RuNiSi2 (ruthenium nickel silicide) [P4/mmm]
functional: GGA-PBEsol
C13: 181.6 GPa
C33: 357.5 GPa
C44: 86.87 GPa
Poisson's ratio (Voigt–Reuss–Hill average): 0.347
longitudinal wave speed c_L in a polycrystal: 6.703 km/s
polycrystalline transverse sound velocity: 3.241 km/s

ScInN2 [R-3m]
functional: GGA-PBEsol
C13: 100.2 GPa
C33: 376.4 GPa
C44: 103.4 GPa
Poisson's ratio (Voigt–Reuss–Hill average): 0.244
longitudinal wave speed c_L in a polycrystal: 7.369 km/s
polycrystalline transverse sound velocity: 4.288 km/s

PbTe [P-6m2]
functional: GGA-PBEsol
C13: 33.85 GPa
C33: 94.35 GPa
C44: 17.83 GPa
Poisson's ratio (Voigt–Reuss–Hill average): 0.360
longitudinal wave speed c_L in a polycrystal: 2.569 km/s
polycrystalline transverse sound velocity: 1.200 km/s
expt.: PbTe (Fm-3m): Poisson's ratio = 0.26, longitudinal speed of sound = 2910 m/s, or 2.91 km/s (300 K, ultrasonic pulse-echo), transverse speed of sound = 1610 m/s, or 1.61 km/s (300 K, ultrasonic pulse-echo)

wurtzite ZnS [P63mc]
functional: GGA-PBEsol
C13: 46.97 GPa
C33: 150.7 GPa
C44: 28.33 GPa
Poisson's ratio (Voigt–Reuss–Hill average): 0.313
longitudinal wave speed c_L in a polycrystal: 5.430 km/s
polycrystalline transverse sound velocity: 2.833 km/s
expt.: C13 = 45 GPa (single crystal, ultrasonic), C33 = 138 GPa (single crystal, ultrasonic), C44 = 28 GPa (single crystal, ultrasonic), Poisson's ratio = 0.31 (single crystal); ZnS (sphalerite, F-43m): longitudinal speed of sound = 5.38 km/s, transverse speed of sound = 2.56 km/s

TiSiC2 [P-4m2]
functional: GGA-PBEsol
C13: 138.2 GPa
C33: 300.3 GPa
C44: 47.24 GPa
Poisson's ratio (Voigt–Reuss–Hill average): 0.363
longitudinal wave speed c_L in a polycrystal: 8.627 km/s
polycrystalline transverse sound velocity: 4.006 km/s

Ti-Ag-Mo-Al compound TiAgMoAl5 [P4/mmm]
functional: GGA-PBEsol
C13: 85.75 GPa
C33: 211.7 GPa
C44: 86.23 GPa
highest spin moment of any atom: 0.463 μB
Poisson's ratio (Voigt–Reuss–Hill average): 0.250
longitudinal wave speed c_L in a polycrystal: 6.651 km/s

Pb3CdSe4 (lead cadmium selenide) [R-3m]
functional: GGA-PBEsol
C13: 45.78 GPa
C33: 80.57 GPa
C44: 32.30 GPa
Poisson's ratio (Voigt–Reuss–Hill average): 0.317
longitudinal wave speed c_L in a polycrystal: 3.329 km/s
polycrystalline transverse sound velocity: 1.723 km/s

HfSiC2 [P3m1]
functional: LDA
C13: 140.5 GPa
C33: 246.4 GPa
C44: 46.03 GPa
Poisson's ratio (Voigt–Reuss–Hill average): 0.341
longitudinal wave speed c_L in a polycrystal: 5.938 km/s
polycrystalline transverse sound velocity: 2.917 km/s